HSE06 predicts that Nb5Ge2Sb (I4/mcm) has an electronic density of states near the Fermi level (within about 0.4 eV) of 0.449 states/eV per atom. HSE06 gives Ag substituting for Ge in hexagonal Mn3Ge (P63/mmc) (1 in 6) an electronic density of states near the Fermi level (within about 0.4 eV) of 0.454 states/eV per atom, a degree of spin polarisation around EF of -45.93 %, a cell spin magnetic moment of 72.62 μB and a maximum site-projected spin moment of 4.155 μB. r2SCAN+rVV10 gives the (101) facet of Cu4La3P4O2 (I4/mmm) (slab thickness = 11.8 Å) an electronic density of states near the Fermi level (within about 0.2 eV) of 0.296 states/eV per atom. r2SCAN+D3(BJ)-ATM predicts that a N-on-C substitution (site 2 of 8) in Hf3Ta4NbC8 (hafnium tantalum niobium carbide) (Cm) (1/24 substitution) has a substitutional energy of -1.53 eV. r2SCAN+D3(BJ) predicts that a neutral Cl interstitial in Cs2RhF4Cl2 (I4/mmm) (36-atom cell, from the pure elements) has an energy of formation of 1.17 eV. PET-OMAD-S (machine-learned potential) predicts that Cd2Mg3HgZn2S8 (C2) has a formation energy of -0.91 eV atom⁻¹. mBEEF gives Zn2PCl (I-42d) a cell volume per atom of 22.6 Å3/atom. HSE06 predicts that the (110) facet of Y6AsN2S2 (C2/m) (slab thickness = 15.9 Å) has an electronic density of states near the Fermi level (within about 0.2 eV) of 0.319 states/eV per atom. r2SCAN+SOC gives B2 CuPd (Pm-3m) (remark: doubtful: the average over energy may be far from the value at the Fermi level itself, and can even change the other way) an electronic density of states near the Fermi level (within about 0.4 eV) of 0.965 states/eV per atom. HSE06 predicts that Zn substituting for Mg (site 1 of 2) in Mg3In2Ge3N8 (P-4) (1 in 6) has a lattice parameter along the a axis of 4.711 Å, a lattice constant c of 9.067 Å, an average distance from the dopant site to its 4 nearest neighbors of 2.091 Å and a ΔV_atom/V_atom of -0.336 %. HSE06 predicts that a Se-on-S substitution (site 2 of 3) in InGaS3 (indium gallium sulfide) (P61) (1/18 substitution) has a theoretical largest eigenvalue gap in the neighborhood of the Fermi level of 3.025 eV and a theoretical ε(lowest unoccupied) − ε(highest occupied) of 3.025 eV. Experimentally, undoped InGaS3 (P61) has a band gap of 2.73 eV (imaging spectroscopic ellipsometry). LDA predicts that Pt substituting for Pd (8-fold site) in Pd4CuIn3 (P4/mmm) (1 in 16) has an electronic density of states near the Fermi level (within about 0.4 eV) of 0.352 states/eV per atom. LDA predicts that neutral Ga on the Al site in ordered Mg3Ga0.5Al0.5 (P4/mmm) (supercell of 64 atoms) (remark: doubtful) has an electronic density of states near the Fermi level (within about 0.4 eV) of 0.373 states/eV per atom. PBEsol gives a neutral missing Mn atom in VCr2Mn intermetallic (F-43m) (32 atoms per supercell, pure elements as reference) an energy of formation of 2.96 eV. PBEsol gives a neutral missing C atom (site 2 of 3) in Sc8C5 (scandium carbide) (C2/m) (supercell of 26 atoms, under scandium-rich conditions) an energy of formation of 0.22 eV. HSE06 gives a neutral Y vacancy in YGaSe2 (R-3m) (28-atom cell) (remark: doubtful: the k-mesh, or the interpolation on it, may be too coarse) a theoretical largest eigenvalue gap in the neighborhood of the Fermi level of 1.012 eV. r2SCAN predicts that a neutral Ag vacancy (4-fold site) in Ag5F3Br2 (C2/m) (30-atom cell, from the pure elements) has an energy of formation of 0.88 eV. PBEsol gives the (010) facet of Sr2Pt2InSn3 intermetallic (Cm) (slab thickness = 8.9 Å) an electronic density of states near the Fermi level (within about 0.2 eV) of 0.459 states/eV per atom. MACE-MPA-0 (machine-learned potential) predicts that an Au-on-Cu substitution in Ta2CuAl5 intermetallic (P4/mmm) (1/4 substitution) has a substitutional energy of 0.21 eV. WC predicts that the (11-20) surface of SrLaZn2Si2 (P-3m1) (6.3 Å film) has a workfunction of 3.26 eV. HSE06 gives the (110) facet of NiCuAl2 intermetallic (Fm-3m) (slab thickness = 8.2 Å) a workfunction of 4.79 eV. PET-OMat-S (machine-learned potential) gives V3W intermetallic (Fm-3m) a cell volume per atom of 14.1 Å3/atom. optB88-vdW predicts that a neutral Y vacancy (18-fold site) in YNi2Al3 (P6/mmm) (36-atom cell, from the pure elements) (remark: doubtful: it includes the strain energy of another functional's geometry) has an energy of formation of 3.84 eV. EAM (force field) predicts that Ti5AlPb2 intermetallic (I4/mcm) (remark: doubtful: it relaxed to a cell whose proportions differ from the given one's by over 8%; without LO-TO splitting) has a highest-frequency Γ mode without LO–TO splitting of 348 1/cm.